Calculations on cubic PTO in Pm-3m with HSEsol yield a calculated band gap of 2.70 eV. Calculations on SbVS4 in P-6m2 with rVV10 yield a volume of 20.9 Å³ per atom. Calculations on ZrHfN2 in P4/mmm with PBEsol yield a volume of 11.6 Å³ per atom. Calculations on Ca2ZrTiO6 in P4/mmm with rigid-ion Morse (force field) (remark: without LO-TO splitting) yield a highest zone-center phonon frequency of 1045 cm⁻¹. Calculations on beta-gallium(II) sulfide in P63/mmc with MACE-MPA-0+D3(BJ) (machine-learned potential) yield a volume of 22.1 Å³ per atom. Experiment gives GaS (P63/mmc) a volume of 21.57 Å³/atom (diffraction). With PBE, we obtain for InGaAlAs3 in P3m1 (remark: doubtful: the gap is so narrow that the bands may be crossed or inverted) a calculated band gap of 0.03 eV. With PET-OMat-S (machine-learned potential), we obtain for rhombohedral arsenic (optimized at 2 GPa from an initial C2/m cell) (remark: doubtful: it includes the strain energy of another functional's geometry) an enthalpy relative to the Cmce structure of -44.46 meV/atom. With HSE06@PBE, we obtain for AuBiF4 in Cmmm a calculated smallest direct gap of 1.814 eV.